First-principles data

DFT (LDA) predicts that tetragonal ordered Sn0.5Ge0.5O (P4/nmm) has a calculated max. energy gap near E_F of 0.567 eV and a calculated occupied-unoccupied gap of 0.567 eV. PBE+D3(BJ) gives a freestanding sheet of monoclinic BiSb3SeTe5 (Cm) (2 layers) an ionization energy of 4.75 eV. Experimentally, bulk GaAs (F-43m) has a band gap of 1.42 eV (300 K). DFT-PBEsol predicts that the (10-10) surface of 2H-gallium monoarsenide (6.9 Å film) has a calculated VBM–CBM gap of 1.07 eV. DFT-r2SCAN predicts that the (110) surface of tetragonal ordered Ta0.5Nb0.5Ru (P4/mmm) (8.6 Å film) has a calculated VBM–CBM gap of 0.00 eV. PBE+D3(BJ) predicts that a neutral Li vacancy in LiIO3 (P63) (30-atom cell, from the pure elements) (remark: doubtful: it includes the strain energy of another functional's geometry) has a formation enthalpy of 5.00 eV. DFT-PBE gives the (110) surface of Heusler FeRu2Si (8.3 Å film) an average nearest-neighbor distance ⟨d_NN⟩ of 2.507 Å, a z_max − z_min of the slab's atomic positions of 6.400 Å and a minimum distance between any two atoms of 2.458 Å. DFT (LDA) gives hexagonal Ti6BGaSi (P-6) (remark: doubtful: it includes the strain energy of another functional's geometry) a heat of formation of -0.59 eV per atom. DFT-HSE06 predicts that the (110) surface of tetragonal ordered In0.5Al0.5N (I-42d) (6.6 Å film) has an EA of 3.88 eV. In the lab, RbMgF3 (P63/mmc) shows a = 5.857, c = 14.259 Å (6L hexagonal perovskite). DFT-PBEsol predicts that hexagonal RbMgF3 (P63/mmc) has an a-axis lattice constant of 5.828 Å and a unit-cell parameter c of 14.22 Å. MACE-MPA-0 (machine-learned potential) gives the (001) surface of GeO2 (Pa-3) (9.5 Å film) a γ_surf of 1.02 J/m². revTPSS gives Ge substituting for B in AlBSb2 (R3m) (1 in 7) a DOS near E_F (about ±0.4 eV) of 0.131 states/eV per atom. DFT-PBEsol gives AlGaO3 (R32) an atomic volume of 9.2 A^3/atom. DFT-PBE gives a (010)-cut slab of TiTaSi2 (about 10 Å thick (on the ordered crystal's own axes), with Hf for the outermost Ta) an electronic DOS g(E_F) of 0.725 states/eV per atom. DFT-PBEsol gives the (11-20) surface of In5As3Sb2 (R3m) (4.4 Å film) an EA of 3.68 eV. DFT-PBE gives the (001) surface of orthorhombic Nb2HfCN2 (Immm) (18.8 Å film) a workfunction of 3.26 eV. DFT-PBEsol predicts that the (100) surface of tetragonal PtBaSi3 (I4mm) (8.8 Å film) has a workfunction of 3.76 eV. DFT-PBEsol predicts that the (11-20) surface of Zr2InC MAX phase (P63/mmc) (8.3 Å film) has a workfunction of 3.14 eV. PET-MAD-S 1.6+D3(BJ) (machine-learned potential) predicts that tetragonal Ca2RbCs4As3 (I4/mmm) has a G_H of 13.01 GPa, an E_VRH of 32.46 GPa, a stiffness matrix element C11 of 40.23 GPa, a stiffness matrix element C12 of 15.47 GPa, a stiffness matrix element C13 of 10.50 GPa and a stiffness matrix element C33 of 39.63 GPa. DFT-PBEsol gives the (11-20) surface of L11 CuNi (4.9 Å film) an average nearest-neighbor distance ⟨d_NN⟩ of 2.393 Å, a z_max − z_min of the slab's atomic positions of 3.648 Å and a minimum distance between any two atoms of 2.369 Å. In the lab, MoO3 (orthorhombic alpha-MoO3, Pnma) shows a band gap of 3.2 eV. PBE0@PBE predicts that molybdic oxide-II (P21/m) has a calculated VBM–CBM gap of 4.04 eV. DFT-PBEsol predicts that a Cd substitutional on Al (Cd(Al)) (12-fold site) in orthorhombic Al2CuIr (Cmme) (under +1.2% of biaxial strain in the (010) plane (on the ordered crystal's own axes), 1 in 16) has an a-axis lattice constant of 5.127 Å, a lattice parameter b of 8.089 Å, a unit-cell parameter c of 5.263 Å, a mean distance between the dopant and its 12 nearest neighbours of 2.760 Å and a relative change in volume per atom of 1.247 %. DFT-PBE gives the (110) surface of TiNb2CN2 (I4mm) (4.4 Å film) a γ_surf of 1.28 J/m². DFT-PBEsol gives orthorhombic NiSrO2 (Cmcm) a net magnetization of 0.10 μ_B/atom. DFT-PBE predicts that a (100) film of HfSi (about 10 Å thick, with Zr for the outermost Hf) has a workfunction of 2.64 eV. MACE-MPA-0+D3(BJ) (machine-learned potential) predicts that monoclinic ordered RbK0.5Na0.5S3 (Cm) has a heat of formation of -0.91 eV per atom. DFT-r2SCAN predicts that the (001) surface of α-tungsten silicide (15.7 Å film) (remark: doubtful: it includes the strain energy of another functional's geometry) has a γ_surf of 2.62 J/m². PBE+D3(BJ) predicts that a Ce substitutional on Si (Ce(Si)) (site 2 of 2) in tetragonal ordered Ge0.5Si2.5N4 (I-4) (1 in 10) has a calculated max. energy gap near E_F of 1.089 eV and a calculated occupied-unoccupied gap of 1.089 eV. DFT-PBEsol predicts that the (100) surface of orthorhombic FeMgF4 (Cmmm) (6.7 Å film) has an EA of 5.38 eV. rev-vdW-DF2 gives the (10-10) surface of hexagonal ScInS3 (P63/mmc) (3.6 Å film) (remark: doubtful: it includes the strain energy of another functional's geometry) a γ_surf of 0.53 J/m². PBE+D3(BJ) predicts that a neutral Li interstitial in In2Ga2SSe3 (P3m1) (32-atom cell) has a greatest distance moved by any host atom of 0.102 Å. r2SCAN+D3(BJ)-ATM+SOC predicts that trigonal SnIn3Cu2Au2 (P3m1) (remark: doubtful: it includes the strain energy of another functional's geometry) has a heat of formation of -0.15 eV per atom. DFT (LDA) predicts that the (11-20) surface of trigonal WNbCN (P3m1) (7.3 Å film) has a DOS near E_F (about ±0.2 eV) of 0.571 states/eV per atom.